Calculated properties

Formula, Symmetry, Case, Functional, Remark, Result, expt.
Ta3Nb4, R3m, -, SevenNet-0 (machine-learned potential), -, C44 19.28 GPa; Hill-averaged Poisson ratio 0.475; aggregate compressional wave velocity VP 4.058 km s⁻¹; isotropic aggregate VS 0.877 km s⁻¹; Debye characteristic temperature from elastic data 113.2 K, -
CrV3P4, "Pm, monoclinic", -, HSE, -, average volume per atom 12.6 Å³ per atom, -
ordered Hf0.5Zr1.5SiC3, "P3m1, trigonal", -, PET-MAD-S 1.6 (machine-learned potential), without LO-TO splitting, highest phonon wavenumber at q = 0 (without LO–TO splitting) 865 1/cm, -
Pt6Mn5Al, "C2/m, monoclinic", -, GGA-PBEsol, not the ground state; without LO-TO splitting, highest phonon wavenumber at q = 0 (without LO–TO splitting) 308 1/cm, -
RbKCu4Cl4I2, Pm, +3% biaxial strain in the (100) plane, GGA-PBEsol, -, strain energy per atom 2.119 meV/atom; average of the two in-plane principal stresses (tension taken as positive) 0.460 GPa, -
CoAuInSb, "P2/m, monoclinic", -, PBEsol+DMFT, -, calculated energy band gap 0.00 eV, -
CuNi2In2, "P-3m1, trigonal", -, r²SCAN, -, E_f -0.07 eV per atom, -
WSe2, "P-6m2, hexagonal", (0001) in-plane biaxial strain of +1.5%, rev-vdW-DF2, -, average volume per atom 21.8 Å³ per atom, unstrained WSe2 (P63/mmc): volume = 20.15 Å³/atom (diffraction)